{"formula": "ScLaSiO", "sg": "P4/nmm, No. 129", "xc": "r2SCAN meta-GGA", "calculated VBM–CBM gap [eV]": 0.12}
{"formula": "Sr₄Sb₂Te", "sg": "I4̄2d, No. 122", "xc": "r2SCAN+rVV10", "calculated direct band gap [eV]": 1.73}
{"formula": "FeMnKO₄", "sg": "P2₁/m, No. 11", "xc": "r2SCAN+U", "remark": "the magnetic order is undecided", "magnetization M [Bohr magnetons per atom]": 0.29}
{"formula": "In₄ZnHg₃Cs₄Te₁₂", "sg": "C2/c, No. 15", "xc": "r2SCAN meta-GGA", "magnetization M [Bohr magnetons per atom]": 0.00}
{"formula": "L10 PdFe", "sg": "P4/mmm, No. 123", "xc": "r2SCAN meta-GGA", "magnetization M [Bohr magnetons per atom]": 1.75, "measured": "PdFe (alloy, Fm-3m): saturation moment per atom = 1.685 μB (magnetic induction)"}
{"formula": "AgCa₂O₃", "sg": "P1̄, No. 2", "case": "gap: HSE06, wavelength: 589, thickness: 30", "xc": "an independent-particle absorption spectrum (r2SCAN, shifted to HSE06's gap)", "calculated blueshift of the optical absorption onset from the electronic band gap [eV]": 0.07, "RI at 589 nm": 2.72, "Δn at 589 nm": 2.194}
{"formula": "NbBe2C2", "sg": "P-3m1", "case": "spin-orbit: if heavy", "xc": "r2SCAN meta-GGA", "logarithmic moment ω_log of the Eliashberg spectral function at the r2SCAN level, after any spin-orbit correction [meV]": 29.4, "r2SCAN London penetration depth λL in the clean limit, including any SOC correction [nm]": 45, "r2SCAN superconducting coherence length in the clean limit, including any spin-orbit correction [nm]": 103, "r2SCAN Fermi-surface spread of the superconducting gap Δk, including any spin-orbit correction [%]": 48, "λ⟨ω²⟩ (r2SCAN, with any SOC correction) [meV²]": 1261}
{"formula": "ordered Ba₀.₈Sr₀.₂O", "sg": "I4/m, No. 87", "xc": "r2SCAN, without spin-orbit coupling, over all directions", "electron effective mass [m_e]": 0.53}
{"formula": "Bi₃Cd", "sg": "Im3̄m, No. 229", "xc": "r2SCAN+rVV10", "D_calc [g/cm³]": 9.81, "E_hull (compound itself excluded from the hull) [meV/atom]": 107, "energy of cohesion [eV atom⁻¹]": 2.14, "total density of states (TDOS) at EF [per eV per atom]": 0.50}
{"formula": "V₃Na₈KO₃S₉", "sg": "P2₁, No. 4", "xc": "DFT (PBEsol)", "volume [A^3/atom]": 21.5}
{"formula": "GaTl₂Ge₂Si₂BO₁₂(101) slab", "sg": "I4₁, No. 80", "xc": "r2SCAN meta-GGA", "remark": "may be polar", "surface energy per unit area [J/m^2]": 1.02}
{"formula": "ScY₂N₃", "sg": "P3̄m1, No. 164", "xc": "HSE06 hybrid DFT", "lattice thermal conductivity (LTC) along the highest-LTC direction, HSE06-BTE, 300 K [W/(m·K)]": 12.74}